DFT-PBEsol run on GeSiCSn [Pmm2], pressurized to 4.5 GPa finished: lattice constant a = 3.190 Å, lattice constant b = 3.923 Å, lattice constant c = 5.454 Å, density = 5.631 g/cm³, mean distance to the nearest neighbour = 2.085 Å, shortest distance from C to its first shell of neighbours = 1.883 Å
LAK run on NbHf2TiSi4 [Pmmm] finished: density of states within about 0.2 eV of the Fermi level = 0.470 states/eV per atom
DFT-PBE run on zinc blende silicon carbide, +1.5% uniaxial deformation along [110] finished: static dielectric constant = 10.4 [measured: unstrained SiC (3C, F-43m): static permittivity 10]
DFT-PBEsol run on Ga4SnSe7 [Pc] finished: volume = 26.2 Å³ per atom [measured: volume 26.25 Å³/atom (293 K, diffraction)]